crystal & space group & case & experimental value & method & computed electronic band gap [eV] \\
\hline
ordered Mg0.5Zn0.5O & Pmc2_1, no. 26 & - & Mg0.5Zn0.5O (alloy, P63mc): band gap = 4.5 eV (film) & HSE06@PBE & 3.87 \\
ZrPtSe4 & P2/m, no. 10 & at 2 GPa & - & DFT-LDA & 0.00 \\
Sr2AlNbO6 & P4/mmm, no. 123 & -1.6% biaxial strain in the (001) plane & - & PBE0@PBE & 3.17 \\
HfZr2GeO8 & P-4m2 & at 16 GPa & - & r2SCAN+rVV10 & 1.70 \\
TiWO5 & Pmn2_1, no. 31 & -0.5% biaxial strain in the (001) plane & - & HSEsol & 2.30 \\
YCd4PO4 & P4/mmm, no. 123 & +0.8% biaxial strain in the (001) plane & - & rev-vdW-DF2 & 0.00 \\
ordered Al0.5In0.5N & P-4m2, no. 115 & - & Al0.5In0.5N (alloy, wurtzite, P63mc): optical gap = 2.56 eV (film, sputtered on sapphire, degenerate n-type 10^20-10^21 cm-3, Burstein-Moss shifted) & revPBE & 1.14 \\
LiAu2 & P-3m1, no. 164 & +1.2% biaxial strain in the (0001) plane & - & GGA-PBEsol & 0.00 \\
AlPS4 & I222 & +2.4% biaxial strain in the (001) plane & - & HSE & 3.49 \\
α-Ca & - & at 2 GPa & Ca (Fm-3m) at ambient pressure: band gap = 0 eV (a metal, no gap) & vdW-DF-cx & 0.00 \\
KLaHf2O6 & Amm2, no. 38 & - & - & GW (G0W0@PBEsol) & 5.38 \\
BAlNP & Pmc21 & - & - & HSE06@PBE & 1.54 \\
MgGa2GeN4 & Pmm2 & +2% biaxial strain in the (001) plane & - & HSE06@PBE & 2.30 \\
LiZnP & F-43m, no. 216 & - & band gap = 2.04 eV (half-Heusler) & HSE06@PBE & 1.94 \\
SrCaHfTiO6 & F-43m & on the lattice of SrCaHfFeO6 & - & GGA-PBEsol & 2.62 \\
SrPbSnTiO6 & I-4 & +0.75% biaxial strain in the (100) plane & - & HSE & 4.15 \\
InGaAl2O6 & R3 & -0.75% biaxial strain in the (0001) plane & - & GGA-PBEsol & 3.28 \\
KHF2 & I4/mcm, no. 140 & +2.4% biaxial strain in the (110) plane & - & HSE06@PBE & 9.54 \\
Mn3Co3AsP2 & P-62m, no. 189 & +6.75% shear strain between [1-100] and [11-20] & - & GGA-PBE & 0.00 \\
gamma-Si3N4 & Fd-3m & - & band gap = 4.8 eV (cubic spinel, powder, soft X-ray absorption and emission spectroscopy) & mBJ & 4.73 \\
ReNi2Si & Fm-3m & on the lattice of MnNi2Si & - & GGA-PBEsol & 0.00 \\
Na2TaNbO6 & R3 & - & - & GGA-PBE & 2.66 \\
tetragonal PbTiO3 & P4mm, no. 99 & - & - & SCAN & 2.29 \\
Sr2ZrSnO6 & C2/m & -0.75% biaxial strain in the (001) plane & - & GGA-PBE & 3.79 \\